* CsAgCuTaTe4 in Pma2: r2SCAN meta-GGA volume 38.9 Å³ per atom
* AcFeO3 in Imma, #74: r2SCAN meta-GGA formation energy per atom -2.80 eV atom⁻¹
* Mg3Pt3Ge4 (111) surface in Im-3m, #229: r2SCAN meta-GGA surface energy 0.97 J/m2
* LiNbN2 in Pnma, #62: r2SCAN meta-GGA net spin moment 0.00 Bohr magnetons per atom
* 2H-SnS2 in P-3m1: HSE06, on the structure from r2SCAN+rVV10 ion-clamped dielectric constant from the HSE06 hybrid functional 6.45; vs observed: electronic permittivity = 7.6 (in the basal plane)
* ScSbTe3 in Fddd, #70, temperature: 600, bands: hse06, carriers: holes, doping: 19: strained cells' levels (r2SCAN, without spin-orbit coupling) deformation potential constant for holes 2.2 eV
* BeSiSe3 in Cm, #8: r2SCAN meta-GGA bulk modulus B 40 GPa
* ZrAuTl in F-43m, #216: r2SCAN meta-GGA density 11.83 g/cm³, energy above the convex hull of competing phases 42 meV per atom, cohesive energy Ec 4.09 eV atom⁻¹
* Be4GeTe5 in P3m1, #156: r2SCAN+rVV10 shear modulus G 39 GPa, tensile modulus 94 GPa
* HfAlCN (01-13) surface in P3m1, #156: r2SCAN meta-GGA (remark: may be polar) surface energy 2.23 J/m2
* KNiF5 in P212121, (100) surface, no spin: r2SCAN meta-GGA surface energy 0.18 J/m2
* Fe2ZnAl3 in C2, #5: r2SCAN meta-GGA bulk modulus B 119 GPa
* (NF3)(CF4) in Pc: the Bethe-Salpeter equation for an X-ray absorption spectrum (on r2SCAN's bands) BSE absorption cross-section at the first N K-edge peak 24.96 Mb
* Ga5Si2As5 in P-42_1c, #114: r2SCANh formation energy per atom -0.29 eV atom⁻¹
* NiGeO3 in R-3, #148, temperature: 300: r2SCAN+U+rVV10 r2SCAN+U BTE 4ph share of heat-carrying phonon scattering at T = 300 K 2.7 %, MFP above which phonons contribute half of κL at 300 K from the Boltzmann transport equation with r²SCAN+U 80.4 nm
* CaAl2Sb2 in R-3m: r2SCAN+rVV10 volume 28.2 Å³ per atom
* Pb2HfTiO6 in R3m, #160: HSE06, of the electrons alone, at long wavelengths birefringence δ 0.072, refractive index n 2.374
* CaY3Te3I2 in P3m1, #156: r2SCAN+rVV10 transparency bandwidth above the lowest plasmon energy 0.00 eV, photon-energy span of the hyperbolic band 0.50 eV, C* (CIE L*C*h) 17, L* 34, CIELAB red–green component 15, b* component in CIE L*a*b* color space -7
* In2WO4 in P-3m1, #164: HSE06 hybrid DFT calculated band-gap energy 3.09 eV
* NaLi2Ca3Mg3SbAs2Te3 in P4/nmm: r2SCAN meta-GGA bulk modulus B 38 GPa
* TaNbO5 in Cc: r2SCANh, of the electrons alone, at long wavelengths birefringence δ 0.212, refractive index n 2.251
* Mg3P8Te3 in P21/m: r2SCAN+rVV10 density 3.08 g/cm³, energy above the convex hull of competing phases 82 meV per atom, cohesive energy Ec 3.31 eV atom⁻¹
* wurtzite ZnTe in P63mc, wavelength: 355, thickness: 2000, diameter: 50, bias: 3, gap: HSE06, bands: semilocal: a photodiode's simulation (drift-diffusion, with HSE06's gap and AMSET on r2SCAN's bands) quantum efficiency at a wavelength of 355 nm 100 %
* AgHg3 in Pm-3m: r2SCAN meta-GGA Fermi velocity (RMS average) 11.80 10⁵ m/s, a-axis plasma frequency 7.55 eV, ωp,b 7.55 eV, ωp (E ∥ c) 7.55 eV
* Cu3Al in C2/m: r2SCAN meta-GGA formation energy per atom -0.20 eV atom⁻¹; vs observed: Cu3Al (phase not stated): formation enthalpy = -16.8 kcal/mol (298 K)
* Rb2Cu2SeS in P-6m2: r2SCAN+rVV10 shear modulus G 27 GPa, tensile modulus 67 GPa
* GaAlB2O6 in C2/c, #15: r2SCAN meta-GGA bulk modulus B 255 GPa
* MgAlCrO4 in Imma, #74: r2SCAN+U bulk modulus B 193 GPa
* BaLa2ZnS5 in I4/mcm, #140: phonons at Γ and the response to a field (r2SCAN) static dielectric constant used in AMSET 21.0, effective polar optical phonon energy 31 meV
* SrTe2 in Pa-3, #205: r2SCAN meta-GGA net spin moment 0.00 Bohr magnetons per atom
* Bi2O4F in C2/c, #15: r2SCAN+rVV10 density 8.28 g/cm³, energy above the convex hull of competing phases 258 meV per atom, cohesive energy Ec 3.60 eV atom⁻¹, DOS at the Fermi level 0.20 per eV per atom
* MnCoAs in F-43m, #216: a learned potential, Reuss's bound at 300 K, on a structure that the potential relaxed and DFT didn't KR (300 K, MLIP) 116.3 GPa